DFT results

According to LAK, HfWNb2Si4 (Pm, No. 6) has a calculated bandgap energy of 0.00 eV.
At the GGA-PBE level, empressite (AgTe) (-1.2% (001) biaxial strain) shows a calculated bandgap energy of 0.34 eV. Experiment gives unstrained AgTe (orthorhombic, Pnma) a band gap of 0.73 eV.
According to revTPSS, MnFe2 (P-3m1) (+1.5% biaxial strain in the (10-10) plane, other dimensions held) has a calculated bandgap energy of 0.00 eV.
At the GGA-PBE level, L10 TiGa (under uniaxial strain of +2.4% in the [001] direction, other dimensions fixed) shows a calculated bandgap energy of 0.00 eV.
According to AM05, ZrTi7N8 (C2/m, No. 12) (+0.5% (001) biaxial strain) has a calculated bandgap energy of 0.00 eV.
According to GGA-PBEsol, MnPb3Se2Te2 (Pm) (remark: not the ground state; doubtful: the gap is so narrow that the bands may be crossed or inverted) has a calculated bandgap energy of 0.13 eV.
At the GW (G₀W₀@PBE) level, VCoSi (F-43m) (+2% uniaxial strain along [001]) shows a calculated bandgap energy of 0.81 eV.
At the HSE level, wurtzite InN (P63mc) shows a calculated bandgap energy of 0.38 eV. As measured, InN (P63mc) has a band gap of 0.7 eV (photoluminescence).
At the DFT-LDA level, BC8 Si (+3% (001) biaxial strain) shows a calculated bandgap energy of 0.00 eV. In the lab, unstrained Si (BC8, Ia-3) shows a band gap of 0.03 eV (direct).
At the GW (G₀W₀@PBE) level, SiGe (Pmma, No. 51) ([010], [100] shear strain component = +3.6%) shows a calculated bandgap energy of 0.61 eV. Experiment gives Si0.5Ge0.5 (alloy, amorphous) an optical gap of 1.43 eV (film, hydrogenated a-Si,Ge:H, about 50 at.% Ge, magnetron sputtered, Tauc plot).
According to DFT-LDA, Rb2Mg5Sn3 (I4/mmm, No. 139) has a calculated bandgap energy of 0.00 eV.
At the HSE06@PBE level, Li16TaNbP8O (R3, No. 146) (+1.5% (0001) biaxial strain) (remark: doubtful: the k-points may have missed a band edge, or a crossing of bands) shows a calculated bandgap energy of 2.50 eV.
At the RPBE level, HfTi3Si2Ge2 (Pm) (-2.25% biaxial strain in the (001) plane) shows a calculated bandgap energy of 0.00 eV.
According to GGA-PBEsol, InGaScAlO6 (Cm, No. 8) has a calculated bandgap energy of 2.36 eV.
According to HSE06@PBE, a 2D sheet of Sn3ICl5 has a calculated bandgap energy of 3.09 eV.
According to PBE+D3(BJ), SnMoS4 (P21/m, No. 11) (-1% (001) biaxial strain) has a calculated bandgap energy of 0.00 eV.
According to GW (G₀W₀@PBEsol), B6N5P (R3, No. 146) has a calculated bandgap energy of 4.86 eV.
According to rev-vdW-DF2, Ti2PtNiSi2 (Pmn21, No. 31) (+1.5% biaxial strain parallel to (010), zero out-of-plane strain) has a calculated bandgap energy of 0.00 eV.
According to r²SCAN, Si8C5Ge3 (Cm, No. 8) (uniaxial strain ε = +1.2% along [001]) has a calculated bandgap energy of 0.00 eV.
At the GGA-PBEsol level, HfZrSi2O8 (Pmmm, No. 47) (fixed HfZrGe2O8 cell) shows a calculated bandgap energy of 1.35 eV.
According to GGA-PBEsol, Zr4ZnPbC2 (P-6m2, No. 187) has a calculated bandgap energy of 0.00 eV.
According to HSE06@PBE, rutile-type ZrO2 has a calculated bandgap energy of 5.61 eV. Experiment gives ZrO2 (P21/c) a band gap of 5.5 eV.
At the GW (G₀W₀@PBE) level, InBN2 (P3m1, No. 156) (at a pressure of 4 GPa) shows a calculated bandgap energy of 1.62 eV.
According to r²SCAN, Ga4SeS3 (Pm, No. 6) has a calculated bandgap energy of 2.14 eV.